Calculated properties

[M06-SX] In2ScPd3 in P4/mmm: calculated energy gap = 0.00 eV
[r2SCAN meta-GGA] Pb4SnSe3Te2 in R3m, +0.75% biaxial strain in the (11-20) plane (remark: doubtful: the cells may differ in a second way, such as a distortion that only some of them made, so their differences needn't come from the stated change): calculated energy gap = 0.68 eV
[AM05] Y3Sc3Ga2N8 in R3m: calculated energy gap = 0.31 eV
[HSE12s] Ti2RuNiBi2 in I-42d: calculated energy gap = 0.47 eV
[HISS] Au5Zn4Ge in P4/mmm, under 4 GPa pressure: calculated energy gap = 0.00 eV
[HSE03] Zr3W2 in I4/mmm, ε_[001] = -1.6%, uniaxial: calculated energy gap = 0.00 eV
[optB86b-vdW] Sn4SSe3 in C2/m, ε_[001] = -2.4%, uniaxial: calculated energy gap = 0.00 eV [experiment: unstrained Sn4SSe3 (alloy, Pnma): band gap = 0.94 eV (300 K)]
[BEEF-vdW] L12 CrPt3 in Pm-3m, (110) in-plane biaxial strain of -3%: calculated energy gap = 0.00 eV